Compound & Symmetry & Functional & Result & lab value \\
\hline
zincblende GaN & F-43m & revPBE & E_f -0.31 eV/atom & GaN (P63mc): formation enthalpy -160 kJ/mol, or -0.85 eV/atom \\
rhombohedral BiI3 & - & SCAN & calculated minimum vertical gap between the valence and conduction bands 2.66 eV & smallest direct gap 1.96 eV (single crystal, spectroscopic ellipsometry) \\